Calculated properties

CrTiN2 in P4/mmm, #123 by DFT (PBEsol) -> unit-cell edge length a 2.941 angstrom, length of lattice vector c 4.133 angstrom, density 5.941 g/cm^3, nearest-neighbor distance averaged over all atoms 2.066 angstrom
AlTi2La3O9 in P-3m1, #164 by SCAN -> magnetic moment 0.13 μB/atom
TiSn3O8 in Immm, -4.5% uniaxial strain along [100], other dimensions held by PBE+U -> calculated VBM–CBM gap 2.25 eV
Cr3Si in Fm-3m, #225 by DFT (PBEsol) -> magnetic moment 0.25 μB/atom
Ba2AlNbO6 in Fm-3m by AM05 -> E_form -3.15 eV atom⁻¹
Al2BiTiO6 in R3, #146, constrained to the TiBiFe2O6 lattice by DFT (PBEsol) -> nearest-neighbor distance averaged over all atoms 1.976 angstrom, avg. NN distance at the Al site (6 neighbors) 1.998 angstrom
L12 Pt3V, biaxial ε∥ = -0.5%, (111) plane by PET-OMat-S (machine-learned potential) -> ΔE vs. the undeformed cell 1.025 meV per atom, mean biaxial stress (tension positive) -2.214 GPa
ZnSe by PBEsol0 -> calculated VBM–CBM gap 2.78 eV; vs expt.: band gap 2.7 eV (bulk)
TaSnSe4, sheet, +4.8% biaxial strain in its plane by DFT (PBEsol) -> electron work function 5.38 eV
Cu2Co in Fm-3m, #225 by DFT (PBE) -> magnetic moment 0.58 μB/atom
ZnMg3S4 in Pm-3m, #221 by DFT (PBE) (remark: without LO-TO splitting) -> ω_max(Γ) 299 cm⁻¹
Co6MgSi4Ge2 in P3m1, #156, biaxial ε∥ = -1%, (0001) plane by SevenNet-l3i5 (machine-learned potential) -> ΔE vs. the undeformed cell 2.568 meV per atom, mean biaxial stress (tension positive) -3.388 GPa
Mo2W2Nb in Fmmm, #69, biaxial ε∥ = +2%, (100) plane by DFT (PBEsol) -> near-Fermi-level density of states (DOS, window half-width ≈ 0.2 eV) 0.500 states/eV per atom, ΔE vs. the undeformed cell 19.31 meV per atom, mean biaxial stress (tension positive) 9.773 GPa
Ga8Se5S3 in P3m1, #156, biaxial ε∥ = -1%, (0001) plane by PBE+D3(BJ) -> calculated minimum direct energy gap 1.247 eV
WB4 in Immm, #71 by DFT (PBEsol) -> volume 8.5 Å^3/atom; vs expt.: WB4 (P63/mmc): volume 7.42 Å³/atom (diffraction)
VAlSi2S2 in P4mm, #99 by SevenNet-l3i5 (machine-learned potential) -> volume 14.6 Å^3/atom
Al2PAs in P-4m2, +3% shear strain between [100] and [001] by DFT (PBE) -> calculated minimum direct energy gap 1.392 eV
CuRuNb2 in P4/mmm, #123 by MACE-MPA-0 (machine-learned potential) -> volume 15.7 Å^3/atom
Bi7Pt4Sb in R3, #146, biaxial ε∥ = -0.8%, (0001) plane by DFT (PBEsol) -> unit-cell edge length a 9.318 angstrom, length of lattice vector c 11.87 angstrom, density 13.20 g/cm^3, nearest-neighbor distance averaged over all atoms 2.729 angstrom, smallest first-neighbour distance of antimony 2.667 angstrom, maximum first-shell bond length around antimony 2.986 angstrom
ReSnS3Se in P3m1, #156 by PET-OMat-S (machine-learned potential) (remark: doubtful: it includes the strain energy of another functional's geometry) -> E_form -0.16 eV atom⁻¹
Ag2CO3 in C2/m, #12, 7.5 GPa by r2SCAN meta-GGA -> maximum first-shell bond length around oxygen 1.289 angstrom, dilatation ΔV/V -10.36 %
NiPtFeMn in Pmmm, #47 by r²SCAN+rVV10 -> magnetic moment 2.03 μB/atom
ScSr2S3F in I4mm, #107 by DFT (PBE) (remark: doubtful) -> electron effective mass m* 0.40 m_e
Al3GaZn2O8 in Cm, #8 by SevenNet-l3i5 (machine-learned potential) -> lowest q = 0 optical phonon frequency ν_opt (minus sign if imaginary) 107.3 cm⁻¹